MnSn4 [I4/mmm] | r2SCAN+rVV10 | maximum local magnetic moment: 3.71 μB | absolute value of the spin polarization at E_F: 16 % | min(E_non-FM) − E_FM: 35 meV per magnetic atom
tetragonal La2Mn3CuGe4 [P-4m2] | DFT (r2SCAN) (remark: the magnetic order is undecided) | maximum local magnetic moment: 3.74 μB | spontaneous magnetization: 0.00 T | absolute value of the spin polarization at E_F: 0.00 % | min(E_non-FM) − E_FM: -33.5 meV per magnetic atom
Ta4Fe4Si7 [I4/mmm] | DFT (r2SCAN) | maximum local magnetic moment: 1.58 μB | spontaneous magnetization: 0.00 T | absolute value of the spin polarization at E_F: 0.00 % | min(E_non-FM) − E_FM: -25 meV per magnetic atom
V5Ge [Cmmm] | r2SCAN+rVV10 (remark: the magnetic order is undecided) | maximum local magnetic moment: 0.48 μB | spontaneous magnetization: 0.00 T | absolute value of the spin polarization at E_F: 0.00 % | min(E_non-FM) − E_FM: -1 meV per magnetic atom
Fe3Ir4 [I4/mmm] | DFT (r2SCAN) (remark: the magnetic order is undecided) | maximum local magnetic moment: 3.16 μB | spontaneous magnetization: 0.35 T | absolute value of the spin polarization at E_F: 8 % | min(E_non-FM) − E_FM: 0.0 meV per magnetic atom
monoclinic MoO(PO4) [Cc] | r2SCAN+U | maximum local magnetic moment: 0.43 μB | spontaneous magnetization: 0.00 T | min(E_non-FM) − E_FM: -6 meV per magnetic atom
monoclinic LuMnSn2 [C2/m] | DFT (r2SCAN) | maximum local magnetic moment: 3.86 μB | spontaneous magnetization: 0.00 T | absolute value of the spin polarization at E_F: 0.00 % | min(E_non-FM) − E_FM: -107 meV per magnetic atom
orthorhombic DyFe6Ga6 [Immm] | DFT (r2SCAN) (remark: 4f moments left out) | maximum local magnetic moment: 2.45 μB | spontaneous magnetization: 0.83 T | absolute value of the spin polarization at E_F: 47 % | min(E_non-FM) − E_FM: 28 meV per magnetic atom
spinel ZnCr2Se4 | DFT (r2SCAN) | maximum local magnetic moment: 2.92 μB | spontaneous magnetization: 0.48 T | min(E_non-FM) − E_FM: 9 meV per magnetic atom [experimental value: ordered moment 3 μB (for Cr, 4.2 K), saturation moment per atom 0.82 μB (spinel, in a saturating field, 5 K, magnetometry)]
V3C2 [Immm] | DFT (r2SCAN) | maximum local magnetic moment: 0.43 μB | spontaneous magnetization: 0.00 T | absolute value of the spin polarization at E_F: 0.00 % | min(E_non-FM) − E_FM: -23 meV per magnetic atom
tetragonal Ti2CuSb3 [P-4m2] | DFT (r2SCAN) (remark: the magnetic order is undecided) | maximum local magnetic moment: 0.17 μB | spontaneous magnetization: 0.04 T | absolute value of the spin polarization at E_F: 15 % | min(E_non-FM) − E_FM: 0.0 meV per magnetic atom
tetragonal Cs2V3O8 [P4bm] | r2SCAN+U (remark: the magnetic order is undecided) | maximum local magnetic moment: 0.66 μB | spontaneous magnetization: 0.05 T | min(E_non-FM) − E_FM: 0.0 meV per magnetic atom
NdErFe17 [R3m] | DFT (r2SCAN) (remark: 4f moments left out) | maximum local magnetic moment: 2.92 μB | spontaneous magnetization: 1.91 T | absolute value of the spin polarization at E_F: 56 % | min(E_non-FM) − E_FM: 151 meV per magnetic atom
rhombohedral TiVO3 [R3c] | DFT (r2SCAN) | maximum local magnetic moment: 1.76 μB | spontaneous magnetization: 0.00 T | min(E_non-FM) − E_FM: -116 meV per magnetic atom
tetragonal Ba4Cd [I4/mmm] | DFT (r2SCAN) (remark: the magnetic order is undecided) | maximum local magnetic moment: 0.09 μB | spontaneous magnetization: 0.00 T | absolute value of the spin polarization at E_F: 38 %
orthorhombic Y3Cu [Pnma] | DFT (r2SCAN) | maximum local magnetic moment: 0.07 μB | spontaneous magnetization: 0.07 T | absolute value of the spin polarization at E_F: 5 % | min(E_non-FM) − E_FM: 6 meV per magnetic atom